First-principles data

Within DFT-PBE, pyrite-type OsS2 (Pa-3) is found to have an atomic volume of 15.1 Å3/atom. In experiments on it, the volume is 14.79 Å³/atom (diffraction).
Within DFT-r2SCAN, Nb2B (#164) is found to have an atomic volume of 14.7 Å3/atom.